Simulation summary

Co₂IrRu₃Nb₂ (space group No. 25) was studied in SevenNet-0 (machine-learned potential), where its cell volume per atom equals 14 Å³ per atom.
LaAgRb₂Cl₆ (space group No. 225) (-1.5% biaxial strain in the (110) plane) was studied in DFT (r2SCAN), where its cell volume per atom equals 32 Å³ per atom.
BiLa₂As (space group No. 123) was studied in SCAN+rVV10, where its cell volume per atom equals 33 Å³ per atom.
Within SevenNet-l3i5 (machine-learned potential), Ni₂PdPtSiGe₃ (space group No. 6) is found to have a cell volume per atom of 15 Å³ per atom.
C₁₄H₁₂Cl₆Si₂ (space group No. 2) was studied in HSE06+D3, where its cell volume per atom equals 14 Å³ per atom. In experiments on it, the volume is 13.78 Å³/atom (293 K, diffraction).
AlAu₂Y (space group No. 225) was studied in hybrid DFT (HSE06), where its cell volume per atom equals 20 Å³ per atom.
PSF₃ (space group No. 31) (at 2 GPa) was studied in r2SCAN+D3(BJ), where its cell volume per atom equals 16 Å³ per atom.
Pt₃Mg₂Si (space group No. 166) was studied in MS-PBEl, where its cell volume per atom equals 16 Å³ per atom.
NbO₂ (space group No. 42) was studied in HSE06+D3(BJ), where its cell volume per atom equals 12 Å³ per atom. Experiment gives NbO2 (I41/a) a volume of 11.71 Å³/atom (diffraction).
ordered Al₀.₅Ga₀.₅B₂ (space group No. 71) was studied in DFT (r2SCAN), where its cell volume per atom equals 9 Å³ per atom.
Within SevenNet-l3i5 (machine-learned potential), HgZrF6 (space group P-31c) is found to have a cell volume per atom of 18 Å³ per atom.
In₂AlCu₃Rh₆ (space group No. 12) was studied in DFT (r2SCAN), where its cell volume per atom equals 14 Å³ per atom.
CdS (space group No. 156) was studied in Stillinger-Weber (force field), where its cell volume per atom equals 25 Å³ per atom. Experiment gives CdS (F-43m) a volume of 24.81 Å³/atom (diffraction).
Pd₃Fe₅Pt₂ (space group No. 10) was studied in DFT (PBEsol), where its cell volume per atom equals 13 Å³ per atom.
Within rev-vdW-DF2, ordered MoS₀.₅Se₁.₅ (space group No. 156) is found to have a cell volume per atom of 20 Å³ per atom.
Within DFT (PBEsol), Mn3Fe7Ni2Pd2 (space group P4mm) (remark: doubtful: the cells may be in different spin or electronic states, so their differences needn't come from the stated change) is found to have a cell volume per atom of 11 Å³ per atom.
Within DFT (r2SCAN), InFe₂Si (space group No. 123) (spins ferromagnetic) (remark: doubtful: it relaxed to a cell whose proportions differ from the given one's by over 8%) is found to have a cell volume per atom of 14 Å³ per atom.
IrBa₆O (space group No. 162) was studied in r2SCAN+rVV10, where its cell volume per atom equals 47 Å³ per atom.
VInO₄-III was studied in DFT (PBEsol), where its cell volume per atom equals 14 Å³ per atom. Experiment gives it a volume of 13.53 Å³/atom (diffraction).
IrCuCs₂Cl₆ (space group No. 225) was studied in DFT (r2SCAN), where its cell volume per atom equals 25 Å³ per atom.
Within DFT (r2SCAN), SrSi₄O₉ (space group No. 5) is found to have a cell volume per atom of 11 Å³ per atom.
Within r2SCAN+D3(BJ), C18H8N4O2 (space group C2/m) (at 0.5 GPa) is found to have a cell volume per atom of 9 Å³ per atom. In experiments on C18H8N4O2 (C2/m) at ambient pressure, the volume is 10.04 Å³/atom (296 K, diffraction).
Within DFT (LDA), ZnMg₂S₂Se (space group No. 107) is found to have a cell volume per atom of 17 Å³ per atom.
Within OFR2, Sc₂Sr₂O₅ (space group No. 55) (at 6 GPa) is found to have a cell volume per atom of 13 Å³ per atom.
Within DFT (PBEsol), Au6CdAs (space group Pmm2) is found to have a cell volume per atom of 17 Å³ per atom.
Within hybrid DFT (HSE06), GaRh₂Ti (space group No. 225) is found to have a cell volume per atom of 14 Å³ per atom.
AgCaTeF (space group No. 129) (-0.5% uniaxial strain along [001]) was studied in DFT (r2SCAN), where its cell volume per atom equals 21 Å³ per atom.
Within SOGGA11, MoZr₂Mg (space group No. 123) (+1.5% uniaxial strain along [001]) (remark: doubtful: it relaxed to a cell whose proportions differ from the given one's by over 8%) is found to have a cell volume per atom of 22 Å³ per atom.
ordered Cd₀.₂Hg₀.₄Zn₀.₄S (space group No. 160) was studied in hybrid DFT (HSE06), where its cell volume per atom equals 23 Å³ per atom.
Sc2Hf3N4 (space group P-3m1) was studied in hybrid DFT (HSE06), where its cell volume per atom equals 13 Å³ per atom.
Within DFT (PBEsol), GaAgSe₂ (space group No. 156) is found to have a cell volume per atom of 21 Å³ per atom. When GaAgSe2 (I-42d) is measured, the volume is 24.42 Å³/atom (diffraction).
Within HISS, VZrHf₂N₄ (space group No. 47) (at 9 GPa) is found to have a cell volume per atom of 11 Å³ per atom.